Computed values

Task: estimate the HSE result for U2N2Te [I4/mmm].
Answer: maximum local spin moment 1.537 μB

Task: estimate the vdW-DF-cx result for a CaMnF₆(010) slab [#12] (thickness t = 8.6 Å).
Answer: maximum local spin moment 2.575 μB

Task: estimate the GGA-PBEsol result for a neutral nitrogen antisite on the carbon site (site 1 of 2) in K₃ReC₄N₄O₂ [#2] (cell size N_atoms = 28) (remark: doubtful: the result may have an error that comes from the set-up or the analysis).
Answer: maximum local spin moment 0.145 μB

Task: estimate the HSE result for CoAl₂TeO₈ [#65].
Answer: maximum local spin moment 0.818 μB

Q: What does DFT-LDA give for a neutral gallium antisite on the phosphorus site (next to 4 Ga) in InGa₂Al₃P₆ [#156] (cell size N_atoms = 48)?
A: The maximum local spin moment is 0.004 μB.

Q: What does BLYP give for CaV₂O₅ [#11]?
A: The maximum local spin moment is 0.924 μB.

Task: estimate the TASK result for a Gd₂Te₃(100) slab [#62] (thickness t = 11.9 Å).
Answer: maximum local spin moment 6.800 μB

Experimentally, Sr2MnWO6 (P21/c) has an ordered moment of 4.54 μB (for Mn, 2.4 K, neutron powder diffraction).
Q: What does GGA-PBEsol give for Sr₂MnWO₆ [#14] (remark: not the ground state)?
A: The maximum local spin moment is 4.125 μB.

Q: What does GGA-PBEsol give for a (110)-cut slab of MoCr (thickness ~10 Å, Fe replacing the outermost Cr atoms) (remark: doubtful)?
A: The maximum local spin moment is 0.841 μB.

Q: What does HSE give for Pb substituting for Ru in RuAl2 [I4/mmm] (4.17% Pb)?
A: The maximum local spin moment is 0.196 μB.

Q: What does r²SCAN+D3(BJ)-ATM give for BaInVF₆ [#156]?
A: The maximum local spin moment is 1.633 μB.

Q: What does r²SCAN+rVV10 give for a neutral F interstitial in BaOsFeO6 [P312] (27-atom cell) (remark: doubtful)?
A: The maximum local spin moment is 3.127 μB.